Calculated properties

## Na₂SnH₆ [Fm3̄m]
r2SCAN meta-GGA results
mass density: 2.582 g cm⁻³
⟨dNN⟩: 2.050 Å
lattice parameter along the a axis: 7.602 Å
average nearest-neighbor distance at the 12-coordinate Na site: 2.688 Å

## Pb₄Cd₂Se₅Te [P3̄m1], (0001) biaxial strain, ε = +1.5%
HSE06 hybrid DFT results
calculated Eg^dir: 0.864 eV
energy difference ΔE with respect to the unstrained lattice: 3.153 meV/atom
mean biaxial stress (tension positive): 1.191 GPa

## Gd2O3 [R-3c]
HSE06 hybrid DFT results
cell volume per atom: 15.3 Å³ per atom
experimental value: Gd2O3 (Ia-3): volume 15.70 Å³/atom (diffraction)

## Mg2YAu2 [I4/mmm]
HSE06 hybrid DFT results
lowest zone-center optical phonon frequency (negative if imaginary): 67.25 cm⁻¹

## rhombohedral graphite (C) [R3̄m]
DFT-LDA results
remark: doubtful: it relaxed to a cell whose proportions differ from the given one's by over 8%
cell volume per atom: 8.0 Å³ per atom
experimental value: volume 8.74 Å³/atom (diffraction)

## Cs2CoS2F [P-3m1], +0.75% uniaxial strain along [0001]
r2SCAN+rVV10 results
calculated VBM–CBM gap: 1.36 eV

## Mg₃BN₃ [P4/mmm]
mBJ results
conduction-band effective mass: 0.37 m_e

## Ba2GdSbO6 [Fm-3m]
HSE06 hybrid DFT results
calculated VBM–CBM gap: 5.72 eV
experimental value: band gap 4.46 eV (UV-Vis reflectance)

## Cd₂ZnS₂Te [P3m1]
r2SCAN+D3(BJ) results
enthalpy of formation: -0.67 eV atom⁻¹

## ZrTaMo2 [Fm-3m]
LDA (VWN) results
density of states N(E) averaged over approximately EF ± 0.2 eV: 1.176 states/eV per atom
mean Fermi speed: 5.218 10⁵ m/s

## LaLuCu₂O₂Se₂ [P4mm]
r2SCAN meta-GGA results
static dielectric constant ε0: 21.0

## PbAg₂Se₂ [P3̄m1]
DFT-LDA results
bulk modulus B: 71 GPa

## Ta2Fe3Mn [R-3m]
AM05 results
calculated VBM–CBM gap: 0.00 eV

## Ti3Pb [P63/mmc]
DFT (PBEsol) results
enthalpy of formation: -0.12 eV atom⁻¹

## TiAu2 [I4/mmm]
HISS results
lowest zone-center optical phonon frequency (negative if imaginary): 112.7 cm⁻¹

## TaTiMo₁₀ [P1̄]
PET-MAD-S 1.6 (machine-learned potential) results
bulk modulus B: 184 GPa

## InSnCu4 [F-43m], on the lattice of InNbCu4
vdW-DF2 results
density of states N(E) averaged over approximately EF ± 0.2 eV: 0.213 states/eV per atom

## MgBe₂Se₃ [Cc]
TASK results
direction-averaged hole mass mh (harmonic mean): 0.532 m_e

## VS2 [R-3m], +1.6% biaxial strain in the (0001) plane
rVV10 results
cell volume per atom: 18.3 Å³ per atom

## In₄AsBi₃ [R3m]
optPBE-vdW results
cell volume per atom: 37.9 Å³ per atom

## Y₂ScAg₃O₆ [C2/m]
DD-r2SCANH results
calculated VBM–CBM gap: 4.37 eV

## BaAl₂ZrO₆ [P3̄m1]
B1WC results
calculated Eg^dir: 3.904 eV

## hexagonal FeGe [P6/mmm], +3% biaxial strain in the (10-10) plane
DFT (PBEsol) results
density of states N(E) averaged over approximately EF ± 0.2 eV: 0.800 states/eV per atom
near-EF spin polarization: -53.43 %
maximum local spin moment: 1.641 Bohr magnetons
energy difference ΔE with respect to the unstrained lattice: 20.84 meV/atom
mean biaxial stress (tension positive): 7.797 GPa
experimental value: unstrained FeGe (hexagonal, P6/mmm): ordered moment 1.7 μB (for Fe, neutron diffraction)

## BaAlGaB₂O₇ [R3], under uniaxial strain of -1.2% in the [112̄0] direction
DFT (PBEsol) results
calculated VBM–CBM gap: 4.38 eV